C1 Cr2 Na2 P2 (I4/mmm) was studied in r²SCAN+rVV10, where its density equals 3.38 g cm⁻³, its atomization energy per atom equals 3.80 eV/atom and its density of states at the Fermi level equals 0.501 per eV per atom.

Ba1 Eu1 O2 (R-3m) was studied in r2SCAN, where its density equals 7.29 g cm⁻³, its energy relative to competing phases equals 22 meV atom⁻¹, its atomization energy per atom equals 5.35 eV/atom and its density of states at the Fermi level equals 0.68 per eV per atom.

Within r2SCAN, B2 Ca2 Ni5 (R-3m) is found to have a formation energy of -0.33 eV/atom.

Cu2 O4 Se1 (C2/m) was studied in r2SCAN, where its calculated minimum direct band gap equals 0.91 eV. Measurements on Cu2 O4 Se1 (cubic chiral, P213) find a band gap of 2.5 eV (single crystal, 15 K, spectroscopic ellipsometry).

Within HSE06, Li1 Lu1 O2 (I41/amd) is found to have a calculated minimum direct band gap of 5.75 eV and a density of 7.40 g cm⁻³.

Within r2SCAN, Fe3 Pd1 (P4/mmm) is found to have a formation energy of 0.00 eV/atom.

Within PBEsol, Ba1 Mo2 O6 Sr1 (P4/mmm) is found to have a calculated bandgap of 0.00 eV.

Cl4 Mn1 Na2 (Pbam) was studied in PBE, where its V/N equals 23.3 Å³ per atom. When it is measured, the volume is 22.66 Å³/atom (diffraction).

Mn4Sb2Se (P42/nmc) was studied in r²SCAN+rVV10, where its net magnetization equals 0.00 μB per atom.

cubic perovskite SrCoO3 was studied in r2SCAN, where its formation energy equals -1.94 eV/atom.

Within r²SCAN+rVV10, Rb3AuGe4 (Pmmn) is found to have a formation energy of -0.30 eV/atom.

Mg3 Mn2 Na5 Se10 (C2/m) was studied in r2SCAN, where its V/N equals 21.9 Å³ per atom.

Within G0W0@r²SCAN, Al1 Ba1 F6 Rb1 (F-43m) (start: r²SCAN) is found to have a minimum direct G0W0 band gap (r2SCAN starting point) of 12.49 eV and an Eg,dir − Eg (G0W0 on r2SCAN) of 0.00 eV.

layered LiVO2 was studied in r2SCAN, where its V/N equals 8.8 Å³ per atom.

Fe1 Mn1 O3 (Cc) was studied in r²SCAN+U, where its density equals 5.17 g cm⁻³. When Fe1 Mn1 O3 (bixbyite, Ia-3) is measured, the density is 5.032 g/cm³ (X-ray).

Within PBE, Al3 Co1 Sc3 Si2 (P-62m) is found to have a density of 3.68 g cm⁻³, an energy relative to competing phases of -44 meV atom⁻¹, an atomization energy per atom of 4.82 eV/atom and a density of states at the Fermi level of 0.33 per eV per atom.

Within r2SCAN, B4 Gd1 Hf1 Ru6 (Pmmm) is found to have a density of 10.63 g cm⁻³, an atomization energy per atom of 6.57 eV/atom and a density of states at the Fermi level of 0.66 per eV per atom.

Within r²SCAN with spin-orbit coupling, La3SnSe3 (C2) is found to have a CBM Rashba splitting parameter calculated with r²SCAN of 0.09 eV Å, a fraction of the CBM spin texture along a single axis (r2SCAN) of 87 %, an overall weight of one spin axis in the CB-edge spin texture with the r2SCAN meta-GGA of 68 % and a r2SCAN VBM valley splitting of 0.000 meV.

La2Sb (I4/mmm) was studied in r²SCAN+rVV10, where its net magnetization equals 0.27 μB per atom.

Within r2SCAN, Cr1 F5 V1 (C2/c) is found to have a density of 3.61 g cm⁻³, an energy relative to competing phases of 47 meV atom⁻¹ and an atomization energy per atom of 4.82 eV/atom.

Cl3 Mn1 (Fddd) was studied in r2SCAN, where its net magnetization equals 0.00 μB per atom.

Within r2SCAN, As1 Cu1 Mg1 (Pnma) is found to have a net magnetization of 0.00 μB per atom.

Ni1 O6 Pt1 Rh2 (R3) was studied in r²SCAN+U, where its bulk elastic modulus equals 230 GPa.

Within r²SCAN+rVV10, Br7 Ga1 Pd2 (C2/m) is found to have a calculated minimum direct band gap of 1.12 eV.